Bi4In2CuAg [P3m1]; r2SCAN; ρ_calc 9.342 g/cm³; average nearest-neighbor distance 2.931 Å; a-axis length 4.516 Å; c 12.45 Å; average nearest-neighbor distance at the 8-coordinate Ag site 2.970 Å
Cu2GeTe3 [Imm2]; r2SCAN; ρ_calc 6.014 g/cm³; average nearest-neighbor distance 2.567 Å; a-axis length 4.288 Å; lattice parameter b 12.65 Å; c 5.932 Å; shortest Cu nearest-neighbor distance 2.554 Å [expt.: a = 4.212 Å (X-ray powder diffraction, on the paper's own axes); Cu2GeTe3 (tetragonal): density 5.95 g/cm³]
Mg2PbO3 [Immm]; HSE06; ρ_calc 6.756 g/cm³; average nearest-neighbor distance 2.129 Å; a-axis length 3.418 Å; lattice parameter b 4.129 Å; c 10.58 Å; average nearest-neighbor distance at the 8-coordinate Pb site 2.725 Å
Re2Zr2STe7 [P3m1]; r2SCAN+rVV10; ρ_calc 7.476 g/cm³; average nearest-neighbor distance 2.745 Å; a-axis length 3.739 Å; c 27.15 Å; average distance from the Zr site to its first coordination shell 2.778 Å
Nb [Im-3m], +1.6% biaxial strain in the (110) plane; r2SCAN; ρ_calc 8.525 g/cm³; average nearest-neighbor distance 2.826 Å; distance from niobium to the closest atom in its first coordination shell 2.826 Å; largest Nb–ligand distance in the first coordination shell 2.905 Å; lattice strain Δd/d_0 of the (110) planes -2.569 % [expt.: unstrained Nb (bcc, Im-3m): density 8.58 g/cm³]
In2TaO4 [Imma]; r2SCAN; ρ_calc 7.092 g/cm³; average nearest-neighbor distance 2.114 Å; a-axis length 6.132 Å; lattice parameter b 7.634 Å; c 9.496 Å; average distance from the In site to its first coordination shell 2.470 Å
AuCu3-type Sn3Gd; PBEsol (remark: not the ground state); ρ_calc 8.502 g/cm³; average nearest-neighbor distance 3.285 Å; a-axis length 4.646 Å; average nearest-neighbor distance at the 12-coordinate Gd site 3.285 Å [expt.: a = 4.678 Å (experimental value quoted from Iandelli and Palenzona)]
rhombohedral sulfur [R-3], (11-20) in-plane biaxial strain of -0.75%; HSE06+D3; ρ_calc 2.071 g/cm³; average nearest-neighbor distance 2.044 Å; distance from sulfur to the closest atom in its first coordination shell 2.044 Å; largest S–ligand distance in the first coordination shell 2.044 Å [expt.: unstrained S (epsilon rhombohedral (S6 rings), R-3): density 2.14 g/cm³]